DFT results

When NbCa2N3 (space group C2/c) (lattice parameters set to Sr2NbN3 values) is calculated with DFT-r2SCAN, the average nearest-neighbor distance is 2.105 angstrom and the average first-shell bond length around the Ca site is 2.628 angstrom. We ran PET-OMAD-S (machine-learned potential) on AuRbH2S2 (space group Pm) and found that its E_form is -0.36 eV per atom. We ran TM on TaFePt2 (space group I4/mmm) (spins parallel) and found that its mean atomic volume is 14.6 Å3/atom. When GaPdMg (space group P2_1/c) is calculated with DFT-PBEsol, the density of states within about 0.4 eV of the Fermi energy is 0.286 states/eV per atom. We ran r2SCAN+rVV10 on Sn4S3Se (space group Amm2) (on the lattice of Pb4S3Se) and found that its theoretical Eg (direct) is 1.028 eV. In experiments on SnS0.75Se0.25 (alloy, orthorhombic, Pnma), the smallest direct gap is 1.2 eV (film, UV-Vis transmission). When Hf2NbSb (space group P4/mmm) is calculated with PET-OMat-S (machine-learned potential), the single-crystal elastic constant C44 is 58.62 GPa, the Poisson's ratio (Voigt–Reuss–Hill average) is 0.291, the longitudinal wave speed cL in a polycrystal is 4.250 km s⁻¹, the transverse wave speed cT in a polycrystalline solid is 2.308 km s⁻¹ and the elastic Debye temperature θD is 278.4 K. We ran DFT-PBEsol on Pt2InYO7 (space group Imma) and found that its electron effective mass is 1.94 m_e. When vacancy-ordered double perovskite Rb2PtCl6 (space group Fm-3m) (-0.5% biaxial strain in the (001) plane) is calculated with DFT-PBEsol (remark: doubtful), the hole effective mass (harmonic mean over directions) is 2.545 m_e. We ran DFT-PBEsol on GaAuPdBa (space group R3m) and found that its density of states within about 0.2 eV of the Fermi energy is 0.532 states/eV per atom, its average electron speed at the Fermi level is 5.808 10⁵ m/s, its GH is 21.97 GPa, its Young's modulus (Voigt–Reuss–Hill average) is 58.78 GPa, its single-crystal elastic constant C11 is 108.8 GPa and its single-crystal elastic constant C12 is 55.39 GPa. We ran DFT-HSE06 on CuBaSi2 (space group Cmcm) and found that its E_form is -0.24 eV per atom. When ordered CdS0.8Se0.2 (space group I4/m) (uniaxial strain ε = +2% along [001]) is calculated with DFT-PBEsol, the mean atomic volume is 20.3 Å3/atom. When MgZn7Se7Te (space group P3m1) is calculated with DFT-PBEsol, the theoretical Eg (direct) is 0.456 eV. We ran MACE-MPA-0 (machine-learned potential) on Zr4N3 (space group R3m) and found that its single-crystal elastic constant C44 is 40.04 GPa, its Poisson's ratio (Voigt–Reuss–Hill average) is 0.328, its longitudinal wave speed cL in a polycrystal is 6.340 km s⁻¹, its transverse wave speed cT in a polycrystalline solid is 3.211 km s⁻¹ and its elastic Debye temperature θD is 444.0 K. We ran EAM (force field) on PdAg6 (space group R-3) (remark: without LO-TO splitting) and found that its highest-frequency Γ mode without LO–TO splitting is 169 cm^-1. We ran WC on NiAs-type MoN (space group P6_3/mmc) (+5.4% shear deformation between [11-20] and [1-100]) and found that its density of states within about 0.2 eV of the Fermi energy is 0.494 states/eV per atom and its average electron speed at the Fermi level is 6.610 10⁵ m/s. When In3Mg2 (space group R-3m) (-4.5% isotropic strain within the (11-20) plane) is calculated with SevenNet-0 (machine-learned potential), the mean atomic volume is 24.5 Å3/atom. We ran DFT-PBEsol on ordered Mg0.2Zn0.8O (space group Immm) and found that its lowest zone-center optical phonon frequency (negative if imaginary) is 118.7 cm^-1. When Co4SrBaO8 (space group P-3) is calculated with OFR2, the max. atomic spin moment ms is 2.187 Bohr magnetons. We ran PET-OMAD-S (machine-learned potential) on In2Ga2STe5 (space group Cm) (remark: without LO-TO splitting) and found that its highest-frequency Γ mode without LO–TO splitting is 275 cm^-1. When Th4N2Bi2SO (space group C222) (+0.5% isotropic strain within the (100) plane) is calculated with SevenNet-l3i5 (machine-learned potential), the strain energy Es is 0.524 meV per atom and the direction-averaged in-plane stress σip (positive for tension) is 0.722 GPa. When ZnMg3Se2Te2 (space group Pmm2) is calculated with DFT-PBEsol, the elastic Debye temperature θD is 212.4 K. When AlHg2CuTe4 (space group Pmn2_1) (uniaxial strain ε = -1% along [100]) is calculated with DFT-r2SCAN, the lattice parameter a is 8.738 angstrom, the b is 7.748 angstrom, the c-axis lattice parameter is 7.340 angstrom, the mass per unit volume is 6.697 g/cm^3, the average nearest-neighbor distance is 2.654 angstrom and the shortest bond length from Al to its first coordination sphere is 2.632 angstrom. We ran PET-MAD-S 1.6 (machine-learned potential) on RhIr3CaSr (space group R-3m) and found that its mean atomic volume is 18.4 Å3/atom. We ran DFT-r2SCAN on NiO (space group Cmce) (lattice parameters set to CuO values) and found that its magnetic moment per atom is 1.00 Bohr magnetons per atom.